At the HSE06 hybrid DFT level, YSc6InN8 [Cmmm] shows a calculated band gap of 1.48 eV.
At the GGA-PBE level, CoCuAl₂ [#123] shows a net spin moment of 0.11 μ_B/atom.
At the GGA-PBE level, ScVSi₂ [#31] (+2% biaxial (001) strain at constant perpendicular cell length) shows an elastic strain energy of 11.40 meV per atom and a mean in-plane stress σ_∥ (positive = tensile) of 5.713 GPa.
According to rev-vdW-DF2, WPbS2Se2 [P3m1] has a cell volume per atom of 22.5 Å³/atom.
At the GGA-PBEsol level, NaCl-type BaS (-1% strain applied along the [001] axis) shows a volumetric mass density of 4.441 g/cc, a ⟨d_NN⟩ of 3.140 Å, a minimum distance from S to its nearest neighbors of 3.140 Å, a longest S–neighbour distance in the first coordination sphere of 3.176 Å and a mean transverse normal strain of 0.146 %. In experiments on unstrained BaS (cubic, Fm-3m), the density is 4.3 g/cm³ (293 K).
According to GGA-PBEsol, Fe₂CoNi [#8] (under an applied pressure of 2.5 GPa) has a DOS near E_F (about ±0.2 eV) of 0.922 states/eV per atom, an average Fermi velocity of 2.600 10⁵ m/s, a degree of spin polarisation around E_F of -57.45 % and a largest single-site spin moment (m_max) of 2.568 μ_B.
According to GGA-PBE, TiO₂ [#62] (+2.25% shear, axes [100] and [010]) has a calculated band gap of 2.98 eV. In experiments on unstrained TiO2 (anatase, I41/amd), the band gap is 3.2 eV (bulk).
According to EAM (force field), Pd₃Fe [#221] (in the Ni₃Fe lattice) has a bulk modulus B_0 of 501 GPa. Experimentally, Pd3Fe (atomically ordered cubic (Cu3Au type), Pm-3m) has a bulk modulus of 183 GPa (high-pressure powder neutron diffraction).
At the GGA-PBE level, Ti₃Ag [#221] shows a DOS near E_F (about ±0.2 eV) of 1.857 states/eV per atom, a Hill-averaged shear modulus G_H of 20.47 GPa, an aggregate Young's modulus Y (VRH) of 58.06 GPa, an elastic stiffness constant C11 of 147.3 GPa, an elastic stiffness constant C12 of 103.5 GPa and an elastic stiffness constant C44 of 19.58 GPa.
According to MACE-MPA-0 (machine-learned potential), Ge₂Sb₂Se₂Te₃ [#8] (remark: without LO-TO splitting) has a highest optical phonon frequency at Γ of 166 cm^-1.
According to PBE+D3(BJ), ordered In₀.₅Ga₀.₅Se₀.₅Te₀.₅ [#160] ((0001)-plane biaxial strain: -2%) has an elastic strain energy of 5.655 meV per atom and a mean in-plane stress σ_∥ (positive = tensile) of -1.532 GPa.
At the PET-OMat-S (machine-learned potential) level, YAlO₃ [#167] (remark: without LO-TO splitting) shows a highest optical phonon frequency at Γ of 739 cm^-1.
According to GGA-PBEsol, Pt₇Ni [#10] has a DOS near E_F (about ±0.2 eV) of 1.696 states/eV per atom, a degree of spin polarisation around E_F of -20.78 % and a largest single-site spin moment (m_max) of 0.761 μ_B.
At the HSE06@PBE level, Cs2AgSbBr6 double perovskite [Fm-3m] shows a calculated E_g (direct) of 2.712 eV.
At the PBE+U level, Sr₄MnWO₈ [#65] shows a largest single-site spin moment (m_max) of 4.570 μ_B.
At the GGA-PBE level, Sr₄AuInN₂ [#38] (+1.2% strain applied along the [100] axis) shows a cell volume per atom of 25.5 Å³/atom.
At the SevenNet-l3i5 (machine-learned potential) level, Co₃PdSi₈ [#65] shows a formation enthalpy of -0.43 eV atom⁻¹.
At the r2SCAN meta-GGA level, Al4C2Ge [R3m] (at 3 GPa) shows a total DOS at the Fermi energy of 0.212 states/eV per atom.
At the DFT-LDA level, NaMoO₃ [#167] ((0001)-plane biaxial strain: -0.5%) shows a cell volume per atom of 11.1 Å³/atom.
At the GGA-PBEsol level, ordered AlAs₀.₇₅Sb₀.₂₅ [#8] (remark: doubtful) shows an effective mass of electrons of 0.32 m_e.
At the DFT-LDA level, PbO [#64] shows a cell volume per atom of 17.7 Å³/atom. When PbO (P4/nmm) is measured, the volume is 19.63 Å³/atom (78 K, diffraction).
According to PET-OMAD-S+D3(BJ) (machine-learned potential), TeSe₅ [#5] (under an applied pressure of 1.5 GPa) has a cell volume per atom of 22.8 Å³/atom.
At the GGA-PBE level, HgSiNBi [P3m1] (remark: without LO-TO splitting) shows a highest optical phonon frequency at Γ of 782 cm^-1.
At the PBE+D3(BJ) level, ordered WSnS₃.₅Se₀.₅ [#6] shows a DOS near E_F (about ±0.4 eV) of 0.323 states/eV per atom.